Formula	Space group	Case	Theory	Remark	Result	experiment
monoclinic Cu2PbO2	C2/c, No. 15	-2.25% biaxial strain in the (010) plane	PBE	-	strain-induced change in total energy 4.257 meV/atom; mean in-plane stress (negative in compression) -1.850 GPa	-
MgGeO3	Cm	+0.5% uniaxial strain along [100]	r²SCAN	-	conduction-band effective mass 0.30 m_0	-
trigonal CrMnPSb	P3m1, No. 156	-	PET-OMat-S (machine-learned potential)	-	C44 92.22 GPa; polycrystalline Poisson's ratio ν (Hill average) 0.219; longitudinal acoustic velocity (polycrystalline average) 4.048 km s⁻¹; polycrystalline transverse sound velocity 2.427 km s⁻¹; θD^el 314.4 K	-
cubic K2SnF6	Fm-3m, No. 225	-	GLLB-SC	-	theoretical bandgap 10.2 eV	-
monoclinic CrMnB8	C2/m, No. 12	+2.4% uniaxial strain along [100], other dimensions held	MACE-MPA-0 (machine-learned potential)	-	strain-induced change in total energy 8.356 meV/atom; stress along the uniaxial loading direction (positive for tension) 14.61 GPa	-
monoclinic W3MoSe5Te3	Pm, No. 6	+3.6% shear strain between [010] and [001]	PBE+D3(BJ)	doubtful	direction-averaged hole mass mh (harmonic mean) 1.206 m_0	-
cubic CsI	-	-	HSEsol	-	theoretical minimum direct band gap 4.625 eV	band gap = 6.3 eV (B2 (CsCl-type))
tetragonal ordered Ga0.8Al0.2Sb	I-4, No. 82	-	PET-OMat-S (machine-learned potential)	-	GH 30.06 GPa; aggregate Young's modulus Y (VRH) 74.25 GPa; C11 80.96 GPa; C12 26.47 GPa; C13 32.56 GPa; C33 75.09 GPa	-
cubic NbCo2	Fd-3m, No. 227	+1% biaxial strain in the (111) plane	PET-OMat-S (machine-learned potential)	-	cell volume per atom 13 A^3/atom	unstrained NbCo2 (Fd-3m): volume = 12.95 Å³/atom (diffraction)
rhombohedral Na2F3	R-3c, No. 167	-	PBEsol	-	cell length a 5.957 Å; calculated density 2.421 g/cm3; average nearest-neighbor distance 2.254 Å	-
Mn3Ru3In2C2	P4mm	-	PBEsol	-	cell volume per atom 13 A^3/atom	-
trigonal TiTaNb2Co8	P3m1, No. 156	-	SevenNet-0 (machine-learned potential)	-	bulk elastic modulus 215 GPa	-